Calculated properties

rhombohedral antimony telluride, substitutional bismuth impurity at the tellurium site (3-fold site), 1 in 21; PBE+D3(BJ); a-axis length: 4.267 Å; unit cell dimension c: 30.15 Å; mean dopant-site bond length (CN = 3): 3.044 Å; relative change in mean atomic volume: -0.323 %
molybdenum monocarbide, slab model of the (112̄0) surface, about 7 Å thick, with P for the outermost C; r2SCAN; E_vac − E_F: 4.52 eV
Ti₄CaSrBa₂O₁₂ (space group No. 139); LDA+U (remark: doubtful: it includes the strain energy of another functional's geometry); BaSrTi₂O₆–BaCaTi₂O₆ mixing energy (P4/mmm endmembers as reference): 0.904 meV atom⁻¹
ordered Mg₀.₅Zn₀.₅O (112̄0) (space group No. 156), 4.9 Å film; PBEsol; mean NN distance: 1.908 Å; slab thickness between the outermost nuclei: 3.297 Å; minimum interatomic distance: 1.867 Å
niobium (001) (space group No. 229), 21.5 Å film; revPBE; E_vac − E_F: 3.42 eV [measured: work function = 4.02 eV (bcc, single crystal, (001) face)]
cubic perovskite barium stannate; HSE06; calculated band gap: 2.39 eV [measured: band gap = 3.1 eV (perovskite)]
Ga₆PN₅ (space group No. 8); MACE-MPA-0 (machine-learned potential); bulk modulus B: 47 GPa
InGaAl2N4 (space group I-4), neutral Ga-on-In antisite, 32-atom cell, from the pure elements; PBE; ΔE_f: -1.11 eV
rock-salt AgCl (space group Fm-3m), Mg substituting for Ag, 6.25% Mg; GFN1-xTB (tight binding) (remark: doubtful); calculated widest gap in the density of states around E_F: 1.845 eV; calculated highest occupied to lowest unoccupied eigenvalue gap: 0.000 eV [measured: undoped AgCl (Fm-3m): band gap = 3.2 eV (298 K)]
Li4Cd2SiGeO8 (space group Pm); HSEsol; calculated widest gap in the density of states around E_F: 4.262 eV; calculated highest occupied to lowest unoccupied eigenvalue gap: 4.262 eV
ReSTe (space group No. 119), neutral sulfur vacancy, 24-atom cell; PBEsol0 (remark: doubtful: the moment doesn't fit the electron count, so bands are partly filled on this k-mesh); calculated highest occupied to lowest unoccupied eigenvalue gap: 0.000 eV; total spin magnetic moment of the cell: 0.500 μ_B; maximum atom-resolved spin moment: 0.696 μ_B
Al₃Ga₃P₄As₂ (space group No. 25), neutral hydrogen interstitial defect, 24-atom cell, from the pure elements; PET-MAD-S 1.6 (machine-learned potential); ΔE_f: 1.36 eV
Os₂BeSi, slab model of the (110) surface, about 8 Å thick (on the ordered crystal's own axes), with Cd for the outermost Be; PBE; average DOS within approximately ±0.2 eV of the Fermi level: 0.737 states/eV per atom
pentatantalum trisilicide (space group No. 69), substitutional antimony impurity at the silicon site (9-fold site), 1 in 12; PBE (remark: doubtful: it includes the strain energy of another functional's geometry); energy of substitution: 3.59 eV
fcc nickel (110), 3.7 Å film; PBE; E_vac − E_F: 4.43 eV [measured: work function = 5.04 eV (fcc, single crystal, (110) face, photoemission)]
AgPS₃ (010) (space group No. 12), 10.1 Å film; PET-MAD-S 1.6 (machine-learned potential); γ_surf: 0.22 J/m^2
AlGa₂In₂Sb₅ (112̄0) (space group No. 160), 6.8 Å film; HSE06; conduction band minimum below the vacuum level: 4.37 eV
Na₄SeSO₈ (space group No. 22); PBE; mean atomic volume: 13.9 Å3/atom
LuInO3 (space group R-3), (0001) surface, 9.8 Å film; PBEsol; ionization potential: 3.84 eV
L10 FeNi (101), 8.1 Å film; EAM (force field); γ_surf: 1.76 J/m^2
Mo₃WSeTe₇ (space group No. 156), substitutional arsenic impurity at the tellurium site (site 5 of 7), 1 in 28; r²SCAN+rVV10 (remark: doubtful: the moment doesn't fit the electron count, so bands are partly filled on this k-mesh); calculated highest occupied to lowest unoccupied eigenvalue gap: 0.000 eV
cobalt mononitride (110) (space group No. 216), 7.5 Å film; PBE; γ_surf: 1.16 J/m^2
Ge₂BiSbTe₅ (space group No. 1), neutral antimony vacancy (site 2 of 2), 36-atom cell, from the pure elements; LDA (remark: doubtful: it includes the strain energy of another functional's geometry); ΔE_f: 1.28 eV
PtSn₂S₄Se₂, substitutional antimony impurity at the selenium site in a sheet, 1 in 6; PBE (remark: doubtful: the moment doesn't fit the electron count, so bands are partly filled on this k-mesh); total spin magnetic moment of the cell: 0.500 μ_B; maximum atom-resolved spin moment: 0.074 μ_B
wurtzite boron phosphide (112̄0) (space group No. 186), 4.8 Å film; PBE+D4; calculated band gap: 0.27 eV [measured: bulk BP (zinc blende, F-43m): band gap = 2.0 eV]
FeCo, slab model of the (110) surface, about 12 Å thick, with Ti for the outermost Fe; LDA; E_vac − E_F: 4.50 eV
2H-tungsten diselenide, substitutional niobium impurity at the tungsten site, 1 in 8; PBE+D3(BJ); energy of substitution: -0.83 eV
Al₂Si₂O₇ (space group No. 15); HSE06@PBE; calculated band gap: 7.11 eV
hexagonal zinc telluride (space group No. 186), substitutional bismuth impurity at the tellurium site, 1 in 18; HSE06; calculated widest gap in the density of states around E_F: 1.626 eV; calculated highest occupied to lowest unoccupied eigenvalue gap: 0.034 eV; maximum atom-resolved spin moment: 0.284 μ_B [measured: ZnTe (P63mc): band gap = 2.3 eV (nanostructure, micro-photoluminescence of single nanowires at room temperature)]
Ga₂NAs (112̄0) (space group No. 156), 7.3 Å film; rSCAN; ionization potential: 5.26 eV
Zn5S3Se2 (space group C2); Stillinger-Weber (force field); mean atomic volume: 21.2 Å3/atom
ZnHgMg₂Te₄ (112̄0) (space group No. 160), 9.1 Å film; RPBE; conduction band minimum below the vacuum level: 3.48 eV